First-principles data

r²SCAN predicts that orthorhombic Mo2PtCu (Pmm2) has a cell volume per atom of 14.5 Å^3/atom.
PBEsol predicts that Mg4RhCu (I422) has a cell volume per atom of 17.8 Å^3/atom.
PBEsol gives YAl2GaN4 (Pm) a cell volume per atom of 12.4 Å^3/atom.
HSE06 gives SiC (P3m1) (-3% uniaxial strain along [11-20]) a cell volume per atom of 10.1 Å^3/atom. As measured, unstrained SiC (R3m) has a volume of 10.33 Å³/atom (diffraction).
r²SCAN predicts that monoclinic HfTi4Mn (C2/m) (-1.2% biaxial strain in the (001) plane) has a cell volume per atom of 16.4 Å^3/atom.
LAK predicts that rhombohedral Al2Se3 (aluminum selenide) (R-3) has a cell volume per atom of 21.3 Å^3/atom. In the lab, Al2Se3 (Cc) shows a volume of 24.63 Å³/atom (diffraction).
PBEsol gives tetragonal CuInGeO4 (I-4) a cell volume per atom of 14.5 Å^3/atom.
r²SCAN predicts that monoclinic Cd2Sn2As2BiSb (C2) has a cell volume per atom of 32.2 Å^3/atom.
r²SCAN gives cubic MgCd3Te4 (P-43m) a cell volume per atom of 34.9 Å^3/atom.
PBEsol gives tetragonal Fr2AsOCl5 (I4mm) a cell volume per atom of 29.7 Å^3/atom.
HSE06 gives monoclinic In5N2PSbAs (Cm) a cell volume per atom of 22.7 Å^3/atom.
SCAN+rVV10 predicts that trigonal ZrTi2Pt3Si3 (P3m1) (-2% biaxial strain in the (0001) plane) has a cell volume per atom of 16.8 Å^3/atom.